We ran r²SCAN+D3(BJ) on orthorhombic Sn (space group Cmcm) (+3% biaxial strain in the (001) plane) and found that its ΔE vs. the undeformed cell is 17.63 meV per atom and its average in-plane normal stress (+ tensile, − compressive) is 2.363 GPa. We ran DFT (r2SCAN) on monoclinic CsVCl6 (space group C2/m) and found that its theoretical minimum direct energy gap is 1.030 eV. We ran DFT-LDA on trigonal SnV3S5Te3 (space group P3m1) (remark: doubtful: it includes the strain energy of another functional's geometry) and found that its E_f is -0.7 eV/atom. We ran vdW-DF on rhombohedral Mg3CdO4 (space group R-3m) and found that its theoretical minimum direct energy gap is 2.454 eV. When cubic VO2 (space group Pa-3) is calculated with DFT (r2SCAN), the crystallographic density Dx is 5.054 g/cc, the mean nearest-neighbour distance is 1.953 angstrom, the unit-cell edge length a is 4.777 angstrom and the average V-site bond length (6 nearest neighbors) is 1.953 angstrom. In the lab, VO2 (P21/c) shows a density of 4.65 g/cm³ (specific gravity). We ran optB88-vdW on cubic Hg3PbTe4 (space group Pm-3m) and found that its density of states within about 0.2 eV of the Fermi energy is 0.583 states/eV per atom. When BAl3As2P2 (space group Pm) is calculated with GFN1-xTB (tight binding), the bulk modulus is 80 GPa. When trigonal Mn3Co5Pd2 (space group P3m1) is calculated with DFT (PBEsol), the E_f is 0.1 eV/atom. We ran DFT (r2SCAN) on antiperovskite Fe3CuN and found that its magnetization M is 1.6 Bohr magnetons per atom. When orthorhombic YSc3AlN5 (space group Imm2) is calculated with MACE-MPA-0 (machine-learned potential), the mean atomic volume is 12 Å3/atom. When rhombohedral CdZnTe2 (space group R3m) (-1% biaxial strain in the (0001) plane) is calculated with bond-order (force field), the mean atomic volume is 30 Å3/atom. When orthorhombic ZrSeTe (space group I2_12_12_1) (+1% uniaxial strain along [010]) is calculated with GW (G₀W₀@HSE06), the theoretical minimum direct energy gap is 2.691 eV and the median optical transition energy is 5.076 eV. When orthorhombic NiCu3Ru5 (space group Imm2) (-0.5% biaxial strain in the (001) plane) is calculated with MACE-MPA-0 (machine-learned potential), the ΔE vs. the undeformed cell is 0.833 meV per atom and the average in-plane normal stress (+ tensile, − compressive) is -2.100 GPa. When NbVMo4 (space group P21/m) (+2.4% biaxial strain in the (001) plane) is calculated with hybrid DFT (HSE06) (remark: doubtful), the ΔE vs. the undeformed cell is 21.27 meV per atom. We ran HISS on Fe6InGaB (space group P-6) (no spin) (remark: doubtful: it includes the strain energy of another functional's geometry) and found that its E − EFM (reference started ferromagnetic) is 2134 meV per Fe atom. When tetragonal Co5CuP (space group P4/mmm) is calculated with DFT (r2SCAN), the mean atomic volume is 11 Å3/atom. We ran DFT (PBEsol) on orthorhombic MnFe5CoNi (space group Immm) (+1.5% biaxial strain in the (001) plane) and found that its magnetization M is 2.1 Bohr magnetons per atom. When cubic VBiO3 (space group Pm-3m) is calculated with DFT (PBEsol) (remark: not the ground state), the density of states within about 0.2 eV of the Fermi energy is 0.734 states/eV per atom, the spin polarization around the Fermi energy is 60.26 % and the maximum local spin moment is 1.124 Bohr magnetons. When monoclinic Ba2CaTaO6 (space group C2/m) is calculated with DFT (PBEsol), the density of states within about 0.2 eV of the Fermi energy is 0.969 states/eV per atom. We ran DFT (PBEsol) on triclinic Hf2Ga3 (space group P-1) (remark: doubtful: it relaxed to a cell whose proportions differ from the given one's by over 8%) and found that its E_f is -0.4 eV/atom. We ran hybrid DFT (HSE06) on monoclinic Sr2Bi2O2Se3 (space group C2/m) (at 2 GPa) and found that its mean atomic volume is 24 Å3/atom. In the lab, Sr2Bi2O2Se3 (P21/c) at ambient pressure shows a volume of 24.33 Å³/atom (295 K, diffraction). When tetragonal Lu4Pd5In (space group P4/mmm) is calculated with DFT (PBEsol), the E_f is -0.8 eV/atom. We ran DFT (r2SCAN) on LiIn5S4Se4 (space group P-42m) (-2% uniaxial strain along [110]) and found that its ΔE vs. the undeformed cell is 2.257 meV per atom and its uniaxial stress (tension positive) is -1.314 GPa. When triclinic CH3N3O2Se (space group P-1) is calculated with optB88-vdW, the theoretical minimum direct energy gap is 3.729 eV.